Relaxed structures from a DFT study of N on Te's site in GeTe (R3m)

They can include metastable forms and reference structures, such as a clean host or a free molecule. Learned potentials proposed many of the starting structures, and made any amorphous part.

A periodic cell (Ge25NTe24, charge -2, net moment 1 μB), relaxed in DD-RSH-CAM with forces of up to 0.16 eV/Å left:
50
Lattice="0 0 -10.8076 10.4285 6.0209 -3.6025 0 -12.0418 -3.6025" pbc="T T T"
Te 8.298 -7.198 -16.598
Te 10.382 -3.571 -16.563
Ge 6.188 -8.373 -14.473
Ge 10.33 -1.247 -14.448
Ge 10.346 -6.004 -13.725
Te 4.143 -9.558 -12.957
Te 10.391 1.253 -12.966
Te 2.05 -5.958 -12.931
Te 6.243 -5.955 -12.902
Te 8.327 -2.353 -12.899
Te 4.152 -2.341 -12.898
Te 6.2 1.289 -12.911
Ge 8.686 -6.986 -11.065
Ge 10.395 -4.096 -11.052
Ge 2.067 -10.728 -11.025
Ge 4.259 -7.169 -10.994
Ge 6.127 -3.611 -10.957
Ge 8.286 -0.088 -10.965
Ge 4.13 -0.021 -10.953
Ge 2.065 -3.569 -10.929
Ge 10.297 3.479 -10.949
Te 2.022 -8.413 -9.384
Te 6.224 -1.16 -9.352
Te 2.055 -1.113 -9.382
Te 8.315 2.488 -9.374
Te 6.228 -8.368 -9.306
Te 4.126 -4.763 -9.347
Te 8.272 -4.787 -9.294
Te 10.382 -1.166 -9.313
N 10.391 6 -8.237
Ge 4.196 -9.535 -7.373
Ge 10.354 1.146 -7.36
Ge 6.184 -6.017 -7.336
Ge 10.369 -6.007 -7.345
Ge 4.146 -2.399 -7.296
Ge 8.234 -2.39 -7.281
Ge 1.958 -6.037 -7.249
Ge 6.144 1.231 -7.248
Te 2.011 -3.5 -5.757
Te 6.181 -3.533 -5.756
Te 8.292 0.031 -5.777
Te 4.078 0.086 -5.771
Te 2.109 -10.754 -5.675
Te 4.12 -7.139 -5.725
Te 10.354 3.628 -5.666
Ge 1.619 -0.986 -3.791
Ge 1.955 -8.44 -3.734
Ge 8.243 2.492 -3.694
Ge 4.143 -4.825 -3.597
Ge 6.233 -1.237 -3.626

A periodic cell (Ge25NTe24, charge -3), relaxed in DD-RSH-CAM with forces of up to 0.20 eV/Å left:
50
Lattice="0 0 -10.8076 10.4285 6.0209 -3.6025 0 -12.0418 -3.6025" pbc="T T T"
Te 8.308 -7.219 -16.608
Te 10.391 -3.581 -16.585
Ge 6.153 -8.42 -14.489
Ge 10.348 -1.213 -14.438
Ge 10.301 -5.966 -13.659
Te 10.404 1.226 -12.964
Te 4.144 -9.581 -12.95
Te 2.056 -5.974 -12.931
Te 6.259 -5.956 -12.909
Te 4.17 -2.359 -12.903
Te 8.342 -2.412 -12.944
Te 6.215 1.263 -12.919
Ge 1.948 -10.708 -11.001
Ge 4.285 -7.165 -11.01
Ge 8.721 -6.969 -11.05
Ge 10.426 -4.091 -11.042
Ge 6.137 -3.62 -10.984
Ge 8.281 -0.071 -10.987
Ge 2.059 -3.581 -10.924
Ge 4.124 -0.019 -10.938
Ge 10.198 3.628 -10.945
Te 2.046 -8.386 -9.362
Te 4.142 -4.779 -9.361
Te 2.064 -1.127 -9.387
Te 8.284 2.442 -9.397
Te 6.248 -8.372 -9.306
Te 8.277 -4.79 -9.282
Te 6.235 -1.168 -9.345
Te 10.386 -1.157 -9.311
Ge 4.21 -9.516 -7.392
Ge 6.185 -6.009 -7.362
Ge 10.368 1.141 -7.37
Ge 1.926 -6.011 -7.255
Ge 10.378 -6.003 -7.348
Ge 4.118 -2.384 -7.277
Ge 8.219 -2.371 -7.281
Ge 6.122 1.223 -7.256
Te 1.965 -3.465 -5.753
Te 6.174 -3.531 -5.763
Te 8.296 0.027 -5.766
Te 4.056 0.079 -5.773
Te 2.139 -10.757 -5.662
Te 4.127 -7.143 -5.747
Te 10.365 3.603 -5.659
N 0.005 -0.001 -4.554
Ge 1.967 -8.445 -3.751
Ge 1.636 -0.989 -3.773
Ge 8.257 2.47 -3.694
Ge 4.145 -4.827 -3.594
Ge 6.26 -1.259 -3.643

A periodic cell (Ge25NTe24, charge -3, net moment 2 μB), relaxed in DD-RSH-CAM with forces of up to 0.25 eV/Å left:
50
Lattice="0 0 -10.8076 10.4285 6.0209 -3.6025 0 -12.0418 -3.6025" pbc="T T T"
Te 8.304 -7.212 -16.601
Te 10.403 -3.575 -16.577
Ge 6.193 -8.39 -14.475
Ge 10.339 -1.218 -14.437
Ge 10.223 -5.89 -13.689
Te 4.144 -9.581 -12.975
Te 2.06 -5.98 -12.952
Te 10.409 1.233 -12.96
Te 6.233 -5.98 -12.878
Te 4.154 -2.362 -12.914
Te 8.33 -2.356 -12.891
Te 6.208 1.268 -12.915
N 10.316 -5.973 -11.769
Ge 2.039 -10.827 -10.99
Ge 4.247 -7.181 -10.991
Ge 8.653 -6.959 -11.03
Ge 10.346 -4.055 -11.017
Ge 6.116 -3.603 -10.97
Ge 8.291 -0.059 -10.966
Ge 4.13 -0.005 -10.957
Ge 2.046 -3.602 -10.931
Ge 10.389 3.619 -10.912
Te 2.011 -8.472 -9.381
Te 4.127 -4.788 -9.353
Te 6.231 -1.154 -9.362
Te 2.058 -1.15 -9.393
Te 8.366 2.518 -9.363
Te 6.214 -8.385 -9.289
Te 10.386 -1.158 -9.314
Te 8.236 -4.78 -9.25
Ge 4.19 -9.528 -7.382
Ge 10.37 -6.001 -7.351
Ge 10.346 1.153 -7.383
Ge 1.978 -6.025 -7.266
Ge 6.197 -6.028 -7.326
Ge 4.167 -2.409 -7.301
Ge 8.272 -2.392 -7.286
Ge 6.17 1.236 -7.278
Te 2.057 -3.551 -5.779
Te 6.203 -3.55 -5.762
Te 8.302 0.03 -5.79
Te 4.121 0.065 -5.789
Te 2.096 -10.77 -5.682
Te 4.135 -7.172 -5.725
Te 10.361 3.623 -5.672
Ge 1.532 -0.924 -3.864
Ge 1.964 -8.438 -3.75
Ge 8.261 2.492 -3.701
Ge 4.151 -4.82 -3.606
Ge 6.227 -1.25 -3.616

A periodic cell (Ge25NTe24, charge -3), relaxed in DD-RSH-CAM with forces of up to 0.11 eV/Å left:
50
Lattice="0 0 -10.8076 10.4285 6.0209 -3.6025 0 -12.0418 -3.6025" pbc="T T T"
Te 8.303 -7.217 -16.595
Te 10.391 -3.58 -16.575
Ge 6.157 -8.412 -14.472
Ge 4.153 -4.835 -14.401
Ge 10.353 -1.214 -14.432
Ge 10.281 -5.966 -13.669
Te 4.146 -9.578 -12.934
Te 2.07 -5.975 -12.919
Te 6.291 -5.949 -12.928
Te 4.164 -2.362 -12.908
Te 8.351 -2.428 -12.947
Te 10.405 1.229 -12.949
Te 6.219 1.254 -12.914
N 10.386 -6.016 -11.755
Ge 8.695 -6.972 -11.054
Ge 1.951 -10.709 -10.984
Ge 4.286 -7.166 -11.012
Ge 10.391 -4.095 -11.044
Ge 6.128 -3.608 -10.984
Ge 8.292 -0.092 -10.999
Ge 2.048 -3.58 -10.918
Ge 4.128 -0.01 -10.948
Ge 10.205 3.607 -10.935
Te 2.067 -8.373 -9.37
Te 4.136 -4.768 -9.364
Te 6.23 -1.175 -9.357
Te 2.068 -1.123 -9.398
Te 8.287 2.426 -9.392
Te 6.257 -8.375 -9.303
Te 8.27 -4.784 -9.279
Te 10.395 -1.166 -9.306
Ge 4.214 -9.53 -7.391
Ge 10.364 1.133 -7.369
Ge 6.192 -6.01 -7.347
Ge 10.376 -6.006 -7.345
Ge 4.139 -2.39 -7.304
Ge 8.246 -2.375 -7.29
Ge 6.129 1.233 -7.256
Ge 1.937 -6.006 -7.25
Te 1.977 -3.472 -5.777
Te 6.184 -3.53 -5.766
Te 8.305 0.031 -5.766
Te 4.064 0.076 -5.778
Te 2.126 -10.752 -5.668
Te 4.129 -7.153 -5.741
Te 10.356 3.609 -5.659
Ge 1.577 -0.945 -3.786
Ge 1.971 -8.439 -3.743
Ge 8.262 2.476 -3.702
Ge 6.249 -1.254 -3.631
